DFT results

compound; symmetry; system; method; remark; computed band gap [eV]; measured
ZnIn2GeO6; P4/mmm, No. 123; -; DFT (LDA); -; 0.00; -
Y2SeO5; Aem2, No. 39; -; HSE06+D3(BJ); -; 4.57; -
Hg4ZnSe4Te; Imm2, No. 44; -2% biaxial strain in the (001) plane; hybrid DFT (HSE06); -; 0.00; -
CoNi7Si2Ge2; Pm; at 10 GPa; WC; -; 0.00; -
ilmenite CdSnO3; R-3; -; DFT-PBEsol; -; 1.08; band gap 3.07 eV (ilmenite)
iron germanide (Fe13Ge3); Pm-3m, No. 221; -3% uniaxial strain along [111]; hybrid DFT (HSE06); -; 0.00; -
alpha-KrF2; -; at 1.5 GPa; DD-RSH-CAM; -; 8.51; -
ruthenium nickel silicide (RuNiSi); P4/nmm, No. 129; on the lattice of PtNiSi; hybrid DFT (HSE06); -; 0.00; -
intermetallic Zn2GaAl; C2/m, No. 12; +2.4% biaxial strain in the (001) plane; DFT (LDA); -; 0.00; -
CrPd2Au6; C2/m; -; MS-PBEl; -; 0.00; -
In7GaSe4S4; P3m1, No. 156; +3% biaxial strain in the (0001) plane; rev-vdW-DF2; -; 0.15; -
Bi3SbV4O16; P2; +1.6% biaxial strain in the (100) plane, other dimensions held; hybrid DFT (HSE06); -; 3.12; -
Cu2GeAs2; I-42d, No. 122; on the lattice of Cu2GeP2; DFT-PBEsol; -; 0.00; -
MnCN2; P63/mmc; -; hybrid DFT (HSE06); not the ground state; 2.58; MnCN2 (R-3m): band gap 3.4 eV (powder, 295 K, N K-edge X-ray emission and absorption)
Rh4CuAl3; Pmmm; at 1.5 GPa; hybrid DFT (HSE06); -; 0.00; -
CdSn3S3Te; R3m; on the lattice of CdZn3S3Te; HSEsol; -; 0.00; -
gadolinium manganese oxide (Gd2Mn2O7); C2/m, No. 12; -1.2% uniaxial strain along [100]; PBEsol+DMFT; 4f levels left out; 0.00; -
BaMgAg2P2O8; P-3; -; hybrid DFT (HSE06); -; 4.30; -
C12H4F4Cl2Se2; P-1, No. 2; -1.5% uniaxial strain along [010], other dimensions held; rVV10; -; 1.44; -
RbSeO4F; P-1, No. 2; -; PBEsol+D3; -; 2.87; -
C6H6IP; P21/m, No. 11; -2.4% uniaxial strain along [010], other dimensions held; r2SCAN+rVV10; -; 2.90; -
intermetallic Ni4Pd3In3; P2/m, No. 10; on the lattice of Ni4Cu3In3; HISS; -; 0.00; -
intermetallic Ru2CoPt4Cu; P4/mmm, No. 123; -1.5% biaxial strain in the (001) plane; hybrid DFT (HSE06); -; 0.00; -
vanadium molybdenum sulfide (VMoS4); C2/m, No. 12; -; HSEsol; -; 0.00; -